DFT results

t-HfO2, ε_[001] = +3%, uniaxial; MACE-MPA-0 (machine-learned potential); mean atomic volume 12 Å³/atom [experimental value: unstrained HfO2 (P21/c): volume = 11.53 Å³/atom (diffraction)]
hexagonal NbRuSi [P-6m2], biaxial ε∥ = +2%, (10-10) plane; rev-vdW-DF2; mean atomic volume 15 Å³/atom
rhombohedral I6Rb3Y [R-3]; DFT-PBEsol; elastic stiffness coefficient c13 6.74 GPa; elastic stiffness coefficient c33 9.97 GPa; elastic stiffness coefficient c44 3.39 GPa; Voigt-Reuss-Hill Poisson ratio ν_VRH 0.357; longitudinal wave velocity of the polycrystalline aggregate 1.899 km s⁻¹; polycrystalline transverse sound velocity 0.896 km s⁻¹
Sr2GaO3H [I4mm]; DFT-PBEsol; reciprocal of the direction-averaged inverse hole effective mass 1.312 mₑ; G_Hill 54.70 GPa; Young's modulus E in the Hill approximation 138.9 GPa; elastic stiffness coefficient c11 178.3 GPa; elastic stiffness coefficient c12 78.95 GPa
In3AlS6 [Cm]; DD-RSH-CAM; calculated Eg 2.2 eV
monoclinic GeMg4S2Te3 [Cm]; DFT-PBEsol (remark: without LO-TO splitting); highest phonon wavenumber at q = 0 (without LO–TO splitting) 285 cm-1
antiperovskite InLa3N; PET-OMat-S (machine-learned potential); mean atomic volume 27 Å³/atom [experimental value: volume = 26.96 Å³/atom (diffraction)]
rutile O2Pb, biaxial ε∥ = -2.4%, (100) plane; DFT-r2SCAN; mean atomic volume 14 Å³/atom [experimental value: unstrained O2Pb (P42/mnm): volume = 13.88 Å³/atom (diffraction)]
NiAg3 [Pm-3m]; DFT-HSE06; mean atomic volume 16 Å³/atom
LaRhSi2 [R-3m]; DFT-r2SCAN; phonon resistivity ρph perpendicular to c at room temperature 32.36 μΩ·cm; phonon-limited resistivity along the c axis at room temperature 62.02 μΩ·cm; electron-phonon coupling constant λ 0.526; mean free path of electrons at room temperature 5.457 nm
cubic NaO6RbTa2 [Fm-3m], constrained to the KNaTa2O6 lattice; DFT (LDA); calculated Eg 2.1 eV
calcium ferrite-type In2O4Sr, biaxial ε∥ = -2%, (010) plane; DFT-r2SCAN; static dielectric constant κ 13 [experimental value: unstrained In2O4Sr (Pnma): static permittivity = 11.2 (polycrystal, infrared reflectivity)]
orthorhombic Pb2S3SeSn2 [Pmmm]; HISS+SOC; calculated Eg 0.0 eV
monoclinic Be2BiPb2Sb3 [C2]; TM (remark: doubtful: it includes the strain energy of another functional's geometry); formation enthalpy 0.2 eV per atom
tetragonal ordered MnIn0.5Ga0.5 [P4/mmm], constrained to the Ti2InGa lattice; r²SCAN-L; net spin moment 1.7 μB/atom
α-Al4C4Si, ε_[1-100] = +3%, uniaxial; PBE0; calculated Eg 2.4 eV [experimental value: unstrained Al4C4Si (hexagonal wurtzite-type Al4C4Si, P63mc): band gap = 2.5 eV (phase modulated spectroscopic ellipsometry)]
PtZn2Ga [P63/mmc]; PET-OMat-S (machine-learned potential) (remark: without LO-TO splitting); highest phonon wavenumber at q = 0 (without LO–TO splitting) 221 cm-1
triclinic PtS4Se2Te2Ti3 [P1], constrained to the Sn3PtS4Se2Te2 lattice; B3PW91 (remark: doubtful: a control may not isolate what it is meant to, or may not be quite as described); calculated smallest valence-to-conduction band gap at the same k-point 1.613 eV
monoclinic Cl [P21/c]; HSE06+D3 (remark: doubtful: it relaxed to a cell whose proportions differ from the given one's by over 8%; without LO-TO splitting); highest phonon wavenumber at q = 0 (without LO–TO splitting) 559 cm-1 [experimental value: Cl (Cmce): highest zone-centre phonon = 540 cm⁻¹ (15 K, Raman spectroscopy)]
orthorhombic Ba2O4Pd [Cmmm]; r²SCAN+D3(BJ); conduction-band effective mass 2.85 mₑ
rhombohedral GeLa2MgO6 [R-3], external pressure of 20 GPa; DFT (LDA); mean atomic volume 10 Å³/atom
monoclinic Al2AsGaInP3 [Cm]; r²SCAN+rVV10; calculated smallest valence-to-conduction band gap at the same k-point 1.916 eV
cubic InSbSn [F-43m]; DFT-PBEsol; calculated Eg 0.0 eV
Ba2CuPdSn6 [Amm2]; PET-MAD-S 1.6 (machine-learned potential); mean atomic volume 27 Å³/atom